WC predicts that InCo2Hf (Fm-3m) has a net magnetic moment μ of 0.27 μ_B/atom.
PBEsol gives Fe3S4 (Fd-3m) (remark: doubtful) a net magnetic moment μ of 0.26 μ_B/atom.
PBEsol gives Ga2Ir2Gd (I4/mmm) (-2% strain applied along the [001] axis) a net magnetic moment μ of 1.43 μ_B/atom.
PBEsol+SOC predicts that PtMn3C (P-4m2) has a net magnetic moment μ of 0.00 μ_B/atom.
AM05+SOC predicts that AlNiCrTi (F-43m) (-1.2% strain applied along the [001] axis) has a net magnetic moment μ of 0.39 μ_B/atom.
PBEsol predicts that Nb3CrC4 (Pm-3m) (-2% biaxial strain in the (001) plane) has a net magnetic moment μ of 0.25 μ_B/atom.
r2SCAN gives LaNiO2 (P4/mmm) (-1.6% biaxial strain in the (001) plane) (remark: doubtful) a net magnetic moment μ of 0.23 μ_B/atom.
HSE06 predicts that GaCoMn2 (F-43m) ((001)-plane biaxial strain: +3.6%) has a net magnetic moment μ of 2.46 μ_B/atom. Measurements on unstrained GaCoMn2 (F-43m) find a saturation moment per atom of 0.5125 μB (polycrystal, 5 K, SQUID VSM magnetisation).
r2SCAN predicts that WRu2Ni (P4/mmm) (on the lattice of NbRu2Ni) has a net magnetic moment μ of 0.00 μ_B/atom.
SCAN+rVV10 gives InCu4Mn (F-43m) (+1% strain applied along the [110] axis) a net magnetic moment μ of 0.70 μ_B/atom.
HSE06 predicts that Al2InMn (I4/mmm) has a net magnetic moment μ of 0.96 μ_B/atom.
TASK predicts that VWTe4 (P-6m2) has a net magnetic moment μ of 0.17 μ_B/atom.
LDA gives ZnCuIrEu (R3m) a net magnetic moment μ of 1.71 μ_B/atom.
LAK gives PdNi3 (Pm-3m) (in the Ni3Fe lattice) a net magnetic moment μ of 0.72 μ_B/atom. Experiment gives unstrained Ni0.75Pd0.25 (alloy, Fm-3m) a saturation moment per atom of 0.59 μB.
HSE06 gives Mg2CdNd (Fm-3m) (remark: doubtful: the run may have ended in a false, metastable or unconverged electronic or spin state) a net magnetic moment μ of 0.99 μ_B/atom.
PBEsol gives CrCu3Te3Se (R3m) a net magnetic moment μ of 0.13 μ_B/atom.